Simulation summary

We ran r2SCAN on B36Ba4HNSr2 in Cm, No. 8 (treated as non-magnetic) and found that its calculated band gap E_g is 0.0 eV.
When ordered Hg0.25Zn0.75S in Pmn21, No. 31 is calculated with r2SCANh, the calculated band gap E_g is 2.4 eV.
When Be2GeP4Sn in I-4, No. 82 is calculated with HSE06, the calculated band gap E_g is 1.6 eV.
We ran r2SCAN on Mo3Rh in Pm-3n (no spin) and found that its calculated band gap E_g is 0.0 eV.
We ran HSE06 with spin-orbit coupling on GePtS in Pca21, No. 29 and found that its calculated band gap E_g is 1.4 eV.
We ran r2SCAN on GaPt6Ti in P4/mmm, No. 123 and found that its calculated band gap E_g is 0.0 eV.
We ran HSE06 on Ag8Ga7O16Ti in R-3m, No. 166 and found that its calculated band gap E_g is 0.3 eV.
When BiGaO3 in R3m, No. 160 is calculated with HSE06, the calculated band gap E_g is 4.3 eV.
We ran HSE06 on ordered Mg0.5Hg0.5Te in I-42d, No. 122 and found that its calculated band gap E_g is 1.6 eV.
We ran r2SCAN on Ga3Sr5 in I4/mcm, No. 140 and found that its calculated band gap E_g is 0.0 eV.
We ran HSE06 on ordered InTe0.5Se0.5 in P-6m2, No. 187 and found that its calculated band gap E_g is 0.8 eV.
When Hf2Nb2C3 in R-3m is calculated with r2SCAN, the calculated band gap E_g is 0.0 eV.
We ran r2SCAN on BaCN2 in R-3c, No. 167 and found that its calculated band gap E_g is 2.6 eV.
When Cu2Ga2SeTe3 in C2, No. 5 is calculated with HSE06, the calculated band gap E_g is 1.3 eV.
We ran r2SCAN+rVV10 on Bi8CuGa15P8 in C2, No. 5 and found that its calculated band gap E_g is 0.0 eV.
We ran r2SCANh on Mg15CrS16 in I4/mmm and found that its calculated band gap E_g is 1.8 eV.
We ran HSE06 on Be2Te3Zn in Cc, No. 9 and found that its calculated band gap E_g is 2.8 eV.
When CdGa24N24O24Zn23 in Cm, No. 8 is calculated with HSE06, the calculated band gap E_g is 1.7 eV.
We ran HSE06 with spin-orbit coupling on Ba3AlSb3 in Cmce and found that its calculated band gap E_g is 0.8 eV.
When CdAl4As4Se in R3m is calculated with HSE06, the calculated band gap E_g is 2.2 eV.
When Mn2O16Ta4Zn3 in P1, No. 1 is calculated with HSE06, the calculated band gap E_g is 3.2 eV.
We ran HSE06 on As5ISr8 in I-4, No. 82 and found that its calculated band gap E_g is 2.1 eV.
We ran HSE06 on BeTe in F-43m and found that its calculated band gap E_g is 2.7 eV. In experiments on it, the band gap is 2.7 eV (zincblende).
We ran HSEsol on Be7CaMg8Te16 in I-4, No. 82 and found that its calculated band gap E_g is 2.8 eV.
We ran r2SCAN on ZnAlON in Pmn21 and found that its calculated band gap E_g is 2.7 eV.
We ran HSE06 on Hf2LiNa3S6 in C2/m, No. 12 and found that its calculated band gap E_g is 3.0 eV.
When ordered Cd0.5Zn0.5S in P-4m2, No. 115 is calculated with DD-r2SCANH with spin-orbit coupling, the calculated band gap E_g is 3.0 eV.
When Ruddlesden-Popper O4Sr2Zr is calculated with r2SCAN+rVV10, the calculated band gap E_g is 3.8 eV.
When Ag2GeHgSe2Te2 in C2, No. 5 is calculated with evGW0, the calculated band gap E_g is 0.5 eV.
We ran HSE06 on O4TaV in I41md, No. 109 and found that its calculated band gap E_g is 2.8 eV.
When Li32O64Ta31Ti in P-6m2, No. 187 is calculated with r2SCAN, the calculated band gap E_g is 0.0 eV.
When Ag2SeF6 in P42/mnm is calculated with HSE06, the calculated band gap E_g is 4.2 eV.